Simulation summary

Ta8Pd (space group I4/mmm), (100) surface, 9.6 Å film; PBEsol; calculated energy band gap 0.00 eV
cubic Ni6Ga2N (space group Fm-3m); vdW-DF3-opt1; calculated energy band gap 0.00 eV
YFeF6 (space group C2/m), (100) surface, 7.9 Å film; HISS; calculated energy band gap 3.71 eV
monoclinic InAlS3 (space group C2/m), two-dimensional crystal, 1 layer thick; GW (G0W0 from PBEsol); calculated energy band gap 3.53 eV
orthorhombic CsVO3 (space group Pbcm); r2SCAN; calculated energy band gap 3.40 eV; vs observed: optical gap 3.4 eV (absorption edge, approximate)
tetragonal ordered ZnS0.8Se0.2 (space group I-4m2); vdW-DF2; calculated energy band gap 1.73 eV
Cu2HfSeS2 (space group P21/m); B1WC; calculated energy band gap 1.48 eV
Ba2PtSi (space group Amm2), (010) surface, 5.0 Å film; HSE06; calculated energy band gap 0.00 eV
tetragonal ordered ScHf1.5Zr0.5Zn3 (space group I4mm); r2SCAN; calculated energy band gap 0.00 eV
tetragonal ordered SrMg0.5Zn0.5Bi2(100) surface (space group I-4m2), 6.8 Å thick film; HSE06; calculated energy band gap 0.00 eV
tetragonal TiV2Ge2 (space group P4/mbm); LDA (VWN); calculated energy band gap 0.00 eV
tetragonal MgZr3Co2(110) surface (space group P4/mmm), 8.6 Å thick film; LDA; calculated energy band gap 0.00 eV
monoclinic TaSnSe4 (space group C2/m), two-dimensional crystal, number of layers: 2; vdW-DF-C09; calculated energy band gap 0.00 eV
orthorhombic TiV2WN2(100) surface (space group Imm2), 3.9 Å thick film; r2SCAN; calculated energy band gap 0.00 eV
trigonal FeCo6Pd (space group P3m1); r2SCAN; calculated energy band gap 0.00 eV
trigonal CrWCN (space group P3m1); HSE06; calculated energy band gap 0.00 eV
orthorhombic ordered Hg0.5Zn0.5S(010) surface (space group Pna2_1), 7.9 Å thick film; HISS; calculated energy band gap 3.03 eV
orthorhombic Na2ZnFeF6 (space group Amm2); r2SCAN; calculated energy band gap 0.74 eV
orthorhombic ScCuB(100) surface (space group Cmcm), 6.8 Å thick film; GAM; calculated energy band gap 0.00 eV
FeNi2Pt4 (space group Immm); PBEsol; calculated energy band gap 0.00 eV
Zr2Ge (space group I4/mcm), (101) surface, 10.4 Å film; HSE06; calculated energy band gap 0.00 eV
orthorhombic Al2GaN3 (space group Immm); HSE06; calculated energy band gap 4.12 eV; vs observed: Al2GaN3 (alloy, P63mc): band gap 4.87 eV (film, optical transmittance and reflectance)
monoclinic ordered Rb0.5K0.5SbS2(100) surface (space group C2), 11.4 Å thick film; HISS; calculated energy band gap 2.72 eV
orthorhombic AuCu2Zn(110) surface (space group Pmm2), 4.3 Å thick film; HSE06; calculated energy band gap 0.00 eV
rhombohedral ordered Mg0.8Zn0.2Se(11-20) surface (space group R3m), 4.1 Å thick film; r2SCAN; calculated energy band gap 3.30 eV
monoclinic Nb2SnTe6 (space group C2/m); LDA; calculated energy band gap 0.00 eV
perovskite SmRhO3; HSE06; calculated energy band gap 2.39 eV
Ir6CoGa5 (space group Immm), (001) surface, 12.7 Å film; HSE06; calculated energy band gap 0.00 eV
TaWMo2 (space group P4/mmm), (110) surface, 4.5 Å film; HSE06; calculated energy band gap 0.00 eV
tetragonal SrScPt2Zn(100) surface (space group I-4m2), 8.3 Å thick film; HSE06; calculated energy band gap 0.00 eV
triclinic VCrRu10 (space group P1); r2SCAN; calculated energy band gap 0.00 eV
tetragonal SrPtAuSn2(100) surface (space group P4/nmm), 4.7 Å thick film; r2SCAN; calculated energy band gap 0.00 eV